Calculated properties

- D019 Ti3In (#194): PBE theoretical E_gap 0.00 eV
- MgCNi3 (Pm-3m): PBEsol density of states within about 0.2 eV of the Fermi energy 0.865 states/eV per atom
- tausonite (SrTiO3), -1% biaxial strain parallel to (001): HSE06 theoretical direct band gap 3.649 eV [lab value: unstrained SrTiO3 (cubic perovskite, Pm-3m): smallest direct gap 3.77 eV (single crystal, 300 K, spectroscopic ellipsometry)]
- NiBr2 (#166), P = 3 GPa: LDA volume 20.1 A^3/atom [lab value: NiBr2 (R-3m) at ambient pressure: volume 24.21 Å³/atom (diffraction)]
- LiMn2F7 (#15): r2SCAN highest spin magnetic moment among all atomic sites 3.790 μB
- HfSnO4 (#164): PBE+D3(BJ) D_calc 7.215 g/cm^3, mean nearest-neighbour (NN) spacing 2.110 Å, a-axis length 3.227 Å, unit cell dimension c 9.218 Å, average O-site bond length (3 nearest neighbors) 2.110 Å
- β-Sn3N4 (#176): r2SCAN E_f 0.21 eV atom⁻¹
- SiC2 (#164), +1% biaxial strain parallel to (0001): optB86b-vdW theoretical E_gap 0.45 eV
- orthorhombic BaF2: r2SCAN conduction-band effective mass 0.77 mₑ
- GaB5N5P (#156): r²SCAN+D3(BJ) D_calc 3.357 g/cm^3, mean nearest-neighbour (NN) spacing 1.623 Å, a-axis length 2.603 Å, unit cell dimension c 18.95 Å, average Ga-site bond length (3 nearest neighbors) 1.890 Å
- YbReMnSb2 (#156), under uniaxial strain of -1.5% in the [0001] direction: PBE (remark: 4f moments left out) spin polarization around the Fermi energy 45.15 %, highest spin magnetic moment among all atomic sites 2.720 μB, strain energy 0.783 meV/atom, σ_uniaxial (tensile > 0) -0.548 GPa
- InAlP2 (#115), +1% (001) biaxial strain, out-of-plane dimension fixed: GW (G0W0 from PBE) theoretical direct band gap 2.142 eV [lab value: In0.5Al0.5P (zincblende random alloy, F-43m): smallest direct gap 2.6 eV (film, low-temperature optical absorption)]